Q: What does SCAN give for AgAuCd2 (No. 225)?
A: The calculated energy band gap is 0.00 eV.

Q: What does PBEsol give for In6O12W (No. 148)?
A: The calculated energy band gap is 2.02 eV.

Task: estimate the LDA result for C2K2Pd (No. 164).
Answer: calculated energy band gap 1.35 eV
Experimentally, it has an optical gap of 2.55 eV (at the absorption edge's inflection point, at an unstated temperature, by diffuse reflectance, on a powder).

Q: What does GLLB-SC give for O4SiSn (No. 31)?
A: The calculated energy band gap is 3.87 eV.

Task: estimate the PBE0 result for HfO9Sr3Ti2 (No. 123).
Answer: calculated energy band gap 3.93 eV

Q: What does optB86b-vdW give for O6RbRu2Sc (No. 121)?
A: The calculated energy band gap is 0.00 eV.

Task: estimate the HSE06 result for Mo4SSe5Te2 (No. 6).
Answer: calculated energy band gap 0.94 eV

Task: estimate the PBEsol result for Co3Cu (No. 65).
Answer: calculated energy band gap 0.00 eV

Q: What does r2SCAN+rVV10 give for CoPd3Si4 (No. 6) (+2.4% biaxial strain in the (001) plane)?
A: The calculated energy band gap is 0.00 eV.

Q: What does PBEsol give for Al9EuPdRh (No. 187)?
A: The calculated energy band gap is 0.00 eV.

Task: estimate the PBE result for GaInN2 (No. 115).
Answer: calculated energy band gap 0.19 eV
When In0.5Ga0.5N (alloy, wurtzite, P63mc) is measured, the band gap is 1.75 eV (film, 295 K, optical absorption).

Task: estimate the B3LYP result for Bi2MnSr (No. 119) (+2.25% uniaxial strain along [110]) (remark: doubtful: the step to a band edge, which was taken from another method's bands, may not hold here).
Answer: calculated energy band gap 1.06 eV

Q: What does GW (G0W0@PBE) give for In2GaAlS6 (P-6m2) (at 4 GPa)?
A: The calculated energy band gap is 1.62 eV.

Task: estimate the PBE+SOC result for rock-salt CHf (+2% biaxial strain in the (001) plane, other dimensions held).
Answer: calculated energy band gap 0.00 eV

Task: estimate the HSE06@PBE result for AlC2CdLu (No. 115).
Answer: calculated energy band gap 1.24 eV

Task: estimate the PBE+D3(BJ) result for AlBi2I2Pd3 (No. 119) (at 3 GPa).
Answer: calculated energy band gap 0.00 eV